{"formula": "Ca2Ni3As", "sg": "R-3m", "xc": "WC", "DOS within ~0.2 eV of E_F [states/eV per atom]": 0.565}
{"formula": "Ti-V-Ni-Pd compound Ti5VNiPd", "sg": "Pmm2", "case": "biaxially strained by +1.5% in the (100) plane", "xc": "PET-OMat-S (machine-learned potential)", "atomic volume [Å3/atom]": 15.4}
{"formula": "RaAs2O6", "sg": "P-31m", "xc": "PET-MAD-S 1.6 (machine-learned potential)", "C44 [GPa]": 46.30, "ν (Hill average)": 0.281, "v_L (polycrystal) [km s⁻¹]": 5.370, "shear sound speed (polycrystalline) [km s⁻¹]": 2.966, "elastic Debye temperature θ_D [K]": 408.2}
{"formula": "lanthanum indium fluoride (LaInF6)", "sg": "R-3", "xc": "DFT-PBEsol", "C33 [GPa]": 41.01, "C44 [GPa]": 39.25, "ν (Hill average)": 0.149, "v_L (polycrystal) [km s⁻¹]": 3.636, "shear sound speed (polycrystalline) [km s⁻¹]": 2.336, "elastic Debye temperature θ_D [K]": 276.6}
{"formula": "PbSi4O9", "sg": "C2", "xc": "r2SCAN+rVV10", "E_f [eV atom⁻¹]": -2.78}
{"formula": "Sc3Sb2S", "sg": "P-3m1", "xc": "DFT-PBEsol", "lowest ω_opt(Γ) (< 0 if imaginary) [cm^-1]": 99.72, "ab-plane electron-phonon resistivity at room temperature [micro-ohm cm]": 30.97, "phonon-limited resistivity along the c axis at room temperature [micro-ohm cm]": 68.19, "electron-phonon mass enhancement parameter λ": 0.312, "electron MFP at room temperature [nm]": 6.555}
{"formula": "magnesium mercury zinc telluride (MgHg2ZnTe4)", "sg": "Pmm2", "xc": "DFT-r2SCAN", "atomic volume [Å3/atom]": 33.2}
{"formula": "CuPdRbCsCl6", "sg": "I-4m2", "xc": "DFT-HSE06", "DOS within ~0.4 eV of E_F [states/eV per atom]": 0.214, "highest Γ-point phonon frequency of the simulation cell [cm^-1]": 344.1}
{"formula": "La2NiZnC", "sg": "P4/mmm", "xc": "DFT-HSE06", "computed band gap E_g [eV]": 0.00}
{"formula": "Al-Ni-Zn compound Al4NiZn3", "sg": "P4/mmm", "xc": "SevenNet-l3i5 (machine-learned potential)", "E_f [eV atom⁻¹]": -0.19}
{"formula": "gallium aluminum antimonide (Ga2AlSb3)", "sg": "I-4m2", "case": "under uniaxial strain of +3.6% in the [100] direction, other dimensions fixed", "xc": "DFT-r2SCAN", "mean NN distance [Å]": 2.680, "smallest first-neighbour distance of antimony [Å]": 2.674, "maximum distance from Sb to its first-shell neighbors [Å]": 2.717}
{"formula": "GaInSeTe", "sg": "P3m1", "case": "biaxially strained by -1.5% in the (0001) plane", "xc": "HSE06+D3", "atomic volume [Å3/atom]": 29.9}
{"formula": "cesium potassium magnesium arsenide (CsKMg2As2)", "sg": "P4mm", "xc": "DFT-PBEsol", "remark": "doubtful", "static k value": 12.2}
{"formula": "Ba2SrH3O3Br3", "sg": "R3", "xc": "r2SCAN+D3(BJ)", "mean high-frequency relative permittivity": 3.028, "polarization-averaged long-wavelength refractive index": 1.740, "n_e − n_o": -0.044}
{"formula": "indium gallium selenide (InGaSe2)", "sg": "R3m", "case": "cell parameters taken from InAlSe2", "xc": "DFT-r2SCAN", "computed band gap E_g [eV]": 0.00}
{"formula": "InAlP2", "sg": "P-4m2", "case": "+2% biaxial strain in the (001) plane", "xc": "DFT-HSE06", "computed direct band gap [eV]": 2.444, "measured": "Al0.5In0.5P (alloy, F-43m): smallest direct gap = 2.61 eV (film, 6e+17 carriers per cm³, p-type cladding layer in laser structure, photoreflectance)"}
{"formula": "V-Al-Zn compound V2Al3Zn3", "sg": "C222", "xc": "MACE-MPA-0 (machine-learned potential)", "remark": "doubtful: the cell and its end members may not have kept one structure", "energy relative to the composition-weighted average of VAl3 and VZn3 in their I4/mmm forms [meV/atom]": -42.41}
{"formula": "tungsten molybdenum silicide (W2MoSi)", "sg": "Ama2", "xc": "PET-MAD-S 1.6 (machine-learned potential)", "bulk modulus [GPa]": 246}
{"formula": "In3BN2P2", "sg": "P-4m2", "xc": "DFT-r2SCAN", "atomic volume [Å3/atom]": 16.8}
{"formula": "Zr5Ru3", "sg": "P4/mmm", "case": "-2.25% uniaxial strain along [110], other dimensions held", "xc": "DFT-HSE06", "computed band gap E_g [eV]": 0.00}
{"formula": "Li-Ag-Sn compound Li2AgSn", "sg": "Fm-3m", "xc": "DFT-HSE06", "computed band gap E_g [eV]": 0.00}
{"formula": "yttrium scandium nitride (YScN2)", "sg": "Pmmn", "case": "biaxially strained by +1.5% in the (001) plane", "xc": "r2SCANh", "computed band gap E_g [eV]": 0.99}
{"formula": "L10 PtCo", "sg": "P4/mmm", "xc": "DFT-r2SCAN", "atomic volume [Å3/atom]": 13.3, "measured": "volume = 13.34 Å³/atom (diffraction)"}
{"formula": "barium lutetium selenide (BaLu2Se4)", "sg": "Fd-3m", "xc": "DFT-PBEsol", "static k value": 13.8}
{"formula": "Ge5S3Se2", "sg": "R-3m", "xc": "DFT-PBEsol", "density [g/cm3]": 5.129, "mean NN distance [Å]": 2.706, "cell parameter a [Å]": 3.839, "c lattice constant [Å]": 46.97, "mean distance d_avg of the 6 nearest atoms from the Ge site [Å]": 2.714}
{"formula": "ZnCu2GeSeS2Te", "sg": "Cm", "xc": "DFT-PBEsol", "highest Γ-point phonon frequency of the simulation cell [cm^-1]": 314.1, "energy relative to the composition-weighted average of Cu2ZnGeS3Te and Cu2ZnGeSe3Te in their Cm forms [meV/atom]": 9.001}
{"formula": "Mg2NbPb", "sg": "C2/m", "xc": "DFT-PBEsol", "atomic volume [Å3/atom]": 20.0}
{"formula": "Cs2Na2CdP2", "sg": "R-3m", "xc": "DFT-PBEsol", "bulk modulus [GPa]": 16}
{"formula": "Ni-Ag-Bi compound NiAgBi2", "sg": "P-3m1", "xc": "r2SCAN+rVV10", "computed band gap E_g [eV]": 0.00}
{"formula": "Bi2Ca2SrBaO", "sg": "I4mm", "xc": "DFT-PBEsol", "atomic volume [Å3/atom]": 29.3}
{"formula": "Nb2Ta2Hf4SiGe3", "sg": "C2", "xc": "DFT-PBEsol", "remark": "doubtful: it relaxed to a cell whose proportions differ from the given one's by over 8%", "DOS within ~0.4 eV of E_F [states/eV per atom]": 0.483, "highest Γ-point phonon frequency of the simulation cell [cm^-1]": 359.0, "energy relative to the composition-weighted average of Hf2TaNbGe2 and Hf2TaNbSi2 in their Immm forms [meV/atom]": -0.309}
{"formula": "strontium aluminum telluride (SrAl2Te4)", "sg": "I422", "case": "cell parameters taken from CaAl2Te4", "xc": "DFT-HSE06", "computed band gap E_g [eV]": 2.17}